{"compound": "BaHfSbBi", "space_group": "R3m", "method": "WC", "density of states within about 0.2 eV of the Fermi level [states/eV per atom]": 0.245, "mean Fermi velocity [10⁵ m/s]": 5.619}
{"compound": "TiTaAl2", "space_group": "P3m1", "system": "+2.4% biaxial strain in the (0001) plane", "method": "DFT (PBEsol)", "remark": "doubtful: the average over energy may be far from the value at the Fermi level itself, and can even change the other way", "density of states within about 0.4 eV of the Fermi level [states/eV per atom]": 0.849}
{"compound": "h-BN", "space_group": "P63/mmc", "system": "+0.75% biaxial strain in the (0001) plane", "expt.": "unstrained BN (P63/mmc): volume = 9.04 Å³/atom (diffraction)", "method": "DFT-LDA", "volume [Å³ per atom]": 8.8}
{"compound": "Li2AgCl3", "space_group": "Immm", "system": "+2.4% biaxial strain in the (100) plane", "method": "DFT (PBEsol)", "remark": "without LO-TO splitting", "highest zone-center phonon [cm⁻¹]": 276}
{"compound": "SnAuLu", "space_group": "F-43m", "method": "DFT (PBE)", "density of states within about 0.2 eV of the Fermi level [states/eV per atom]": 0.081, "shear modulus (Hill average) [GPa]": 41.25, "Young's modulus (Hill average) [GPa]": 106.4, "elastic constant C11 [GPa]": 128.4, "elastic constant C12 [GPa]": 62.25, "elastic constant C44 [GPa]": 47.82}
{"compound": "MoWO6", "space_group": "Pc", "system": "sheared by +3.6% between the [001] and [010] axes", "method": "r2SCAN meta-GGA", "energy relative to the unstrained cell [meV/atom]": 1.966, "shear stress [GPa]": 1.287}
{"compound": "argutite (germanium(IV) oxide)", "system": "ε = +1.6% along [100], all other strain components zero", "method": "GLLB-SC", "electron effective mass [electron masses]": 0.25}
{"compound": "VW3S7Se", "space_group": "P3m1", "system": "biaxially strained by +2% in the (0001) plane", "method": "DFT (PBEsol)", "density of states within about 0.4 eV of the Fermi level [states/eV per atom]": 0.194, "spin polarisation near the Fermi level [%]": -17.93, "largest spin moment on one atom [μB]": 0.465}
{"compound": "Sn3TiS7Se", "space_group": "P3m1", "system": "ε_[11-20] = -4.5%, uniaxial", "method": "rev-vdW-DF2", "lattice constant c [Å]": 23.86, "density [g/cm³]": 4.442, "mean distance to the nearest neighbour [Å]": 2.532, "shortest distance from Ti to its first shell of neighbours [Å]": 2.422, "longest distance from Ti to its first shell of neighbours [Å]": 2.557, "mean transverse strain [%]": 1.071}
{"compound": "SnCsCl2Br perovskite", "space_group": "P4/mmm", "system": "biaxially strained by +2% in the (001) plane", "method": "SCAN", "volume [Å³ per atom]": 37.3}
{"compound": "Al4In4NP7", "space_group": "Cm", "method": "GFN1-xTB (tight binding)", "elastic Debye temperature [K]": 331.7}
{"compound": "hafnium(IV) chloride", "space_group": "P2/c", "system": "ε = +2% along [100], all other strain components zero", "method": "HSE06@PBE", "theoretical band gap [eV]": 5.48}
{"compound": "lutetium(III) fluoride", "space_group": "P-3m1", "method": "GW (G0W0@PBE)", "remark": "doubtful", "theoretical smallest direct gap [eV]": 7.557}
{"compound": "WSnO5", "space_group": "Cc", "system": "6 GPa", "method": "r2SCAN meta-GGA", "remark": "doubtful", "hole mass (harmonic mean over directions) [m_e]": 7.060}
{"compound": "Ga2SeS", "space_group": "P3m1", "method": "DFT-LDA", "electron effective mass [electron masses]": 0.14}
{"compound": "Zr2CoNaF11", "space_group": "C2/m", "system": "ε_[010] = +2%, uniaxial", "method": "DFT (PBEsol)", "magnetic moment [μB per atom]": 0.20}
{"compound": "Ge2SSe", "space_group": "Pmn21", "expt.": "Ge2SSe (alloy, Pnma): band gap = 1.38 eV (polarised absorption and photoreflectance)", "method": "PBE0@PBE", "theoretical band gap [eV]": 2.01}
{"compound": "kotoite (Mg3B2O6)", "method": "HSE06@PBE", "theoretical band gap [eV]": 7.30}
{"compound": "Ti2MgO4 spinel", "space_group": "Fd-3m", "method": "DFT (PBEsol)", "volume [Å³ per atom]": 10.7}
{"compound": "AgBiSbI", "space_group": "R3m", "method": "PBE+D3(BJ)", "theoretical band gap [eV]": 0.00}
{"compound": "CuFeV4O12", "space_group": "P-1", "method": "DFT-LDA", "lowest optical phonon at the zone centre (negative if imaginary) [cm⁻¹]": -60.17}
{"compound": "TiNb2TaC4", "space_group": "P2/m", "system": "+1.2% uniaxial strain along [010]", "method": "PET-MAD-S 1.6 (machine-learned potential)", "volume [Å³ per atom]": 11.0}
{"compound": "zinc-blende SiGe", "space_group": "F-43m", "method": "Tersoff (force field)", "energy relative to the Cm structure [meV/atom]": 0.61}
{"compound": "CuVI2F", "space_group": "P2/m", "method": "DFT (PBEsol)", "magnetic moment [μB per atom]": 0.00}